DFT results

At the PET-OMat-S (machine-learned potential) level, Bi2Al3AgSe2 (P-4m2) shows a volume of 29.4 Å³ per atom.
At the DFT-r2SCAN level, NiPd9Sb2 (P4/mmm) shows a magnetic moment of 0.14 μB per atom.
According to GFN1-xTB (tight binding), Mo2WS2Se4 (Cm) (remark: doubtful: it relaxed to a cell whose proportions differ from the given one's by over 8%) has a bulk modulus of 52 GPa.
According to PET-OMat-S (machine-learned potential), MnCaTeSO8 (P3m1) has a lowest optical phonon at the zone centre (negative if imaginary) of -155.7 cm⁻¹.
According to DFT-r2SCAN, indium suboxide (Imma) has a reflectance at 589 nm of 60.06 %, a refractive index at 589 nm of 2.143, an extinction coefficient at 589 nm of 3.404, a refractive index at 193 nm of 0.945 and an extinction coefficient at 193 nm of 1.752.
At the rigid-ion Morse (force field) level, ordered Si0.5Ge0.5O2 (P2_1) shows a volume of 17.7 Å³ per atom.
At the r2SCAN+D3(BJ) level, MoSe2 (P-3m1) (on the lattice of NbSe2) shows a density of states within about 0.2 eV of the Fermi level of 0.481 states/eV per atom and a mean Fermi velocity of 3.018 10⁵ m/s.
At the MACE-MPA-0 (machine-learned potential) level, PdMn2Ti3 (P4/mmm) shows a formation energy of -0.46 eV per atom.
At the PET-OMat-S (machine-learned potential) level, RuZrSi (Pnma) shows a formation energy of -0.92 eV per atom.
At the rVV10 level, HgMoO4 (I41/a) shows a hole mass (harmonic mean over directions) of 2.263 m_e, a shear modulus (Hill average) of 13.79 GPa, a Young's modulus (Hill average) of 39.43 GPa and a Poisson's ratio (Hill average) of 0.429.
According to PET-MAD-S 1.6 (machine-learned potential), Ti3MoAl2 (Cmmm) has a shear modulus (Hill average) of 57.16 GPa, a Young's modulus (Hill average) of 148.9 GPa, a Poisson's ratio (Hill average) of 0.303, a longitudinal speed of sound in a polycrystal of 6.303 km/s, a transverse speed of sound in a polycrystal of 3.353 km/s and an elastic Debye temperature of 442.9 K.
At the DFT (LDA) level, CoNi3Se4 (P-43m) (-0.5% biaxial strain in the (110) plane) shows a density of states within about 0.2 eV of the Fermi level of 0.845 states/eV per atom, a spin polarisation near the Fermi level of 18.97 %, a largest spin moment on one atom of 0.777 μB, a magnetocrystalline anisotropy (positive for an easy axis) of 0.000 meV/atom, a magnetocrystalline anisotropy per volume (positive for an easy axis) of 0.002 MJ/m³ and an orbital moment of the most magnetic element of 0.030 μB.
According to GW (G0W0@PBEsol), NbGaBa2O6 (P4/mmm) (-2.4% axial strain in the [100] direction) has a theoretical band gap of 2.37 eV.
According to DFT-HSE06, In2Cu5 (Cccm) (remark: doubtful: it includes the strain energy of another functional's geometry) has a formation energy of -0.04 eV per atom.
At the DFT-PBEsol level, ordered Pd4Se0.5S0.5 (P-4) shows a volume of 14.9 Å³ per atom.
According to SevenNet-0 (machine-learned potential), NbWSi4C6 (P3m1) has an elastic constant C44 of 63.03 GPa, a Poisson's ratio (Hill average) of 0.331, a longitudinal speed of sound in a polycrystal of 7.504 km/s, a transverse speed of sound in a polycrystal of 3.768 km/s and an elastic Debye temperature of 558.1 K.
At the r2SCAN+rVV10 level, GeH3BCl5NSi (P21/m) shows a hole mass (harmonic mean over directions) of 2.506 m_e.
At the DFT-HSE06 level, HfNbSe2Te2 (C2/m) (+1% biaxial strain in the (100) plane, other dimensions held) shows a theoretical band gap of 0.00 eV.
According to DFT-PBEsol, AuPdHf (I4mm) (same cell size and shape as HfPdCu) has an elastic constant C13 of 209.7 GPa, an elastic constant C33 of 504.6 GPa, an elastic constant C44 of 107.5 GPa and a Poisson's ratio (Hill average) of 0.367.
According to MACE-MPA-0 (machine-learned potential), Al2GeS (I-42d) has a formation energy of -0.41 eV per atom.
According to HSE06+D3, C2As2F12N2Te4 (P21/c) (at 2 GPa) has an electron effective mass of 1.86 electron masses.
According to mBEEF, Ni5Pu (P6/mmm) (+1% (0001) biaxial strain) has a density of states within about 0.2 eV of the Fermi level of 1.904 states/eV per atom, a spin polarisation near the Fermi level of 47.19 % and a largest spin moment on one atom of 4.953 μB.
According to rVV10, BiSb3P4Se4 (P1) has a bulk modulus of 21 GPa.
At the DFT-PBEsol level, Al4PdNiMn2 (Pmmm) ((001) plane strained biaxially by +4.5%, remaining dimensions unchanged) shows a theoretical band gap of 0.00 eV.
According to r2SCAN+D3(BJ), ordered GaSe0.5S0.5 (R3m) (+1% (0001) biaxial strain) has a strain normal to the (0001) plane of -0.540 %.
At the GAM level, InAl2Fe3Co6 (Immm) (-2.25% axial strain in the [100] direction) shows a magnetic moment of 1.31 μB per atom.
At the revTPSS level, ordered Sr0.5Ca0.5Se2 (P4/nbm) shows a volume of 26.0 Å³ per atom.
At the DFT (LDA) level, NiPd3Mn2 (C2/m) shows a magnetic moment of 1.51 μB per atom.
At the DFT-PBEsol level, beta-MnO2 (P42/mnm) shows a formation energy of -1.78 eV per atom. In experiments on it, the formation enthalpy is -520 kJ/mol (β, 298.15 K).
At the DFT-r2SCAN level, stannite-type CZTSe shows a volume of 23.1 Å³ per atom. Experiment gives it a volume of 22.93 Å³/atom (diffraction).
According to RPA@r2SCAN, Rh2FeTi3 (P4/mmm) has a formation energy of -0.62 eV per atom.
At the PBE0 level, Sn3Mg4S7 (Imm2) shows a theoretical smallest direct gap of 1.708 eV.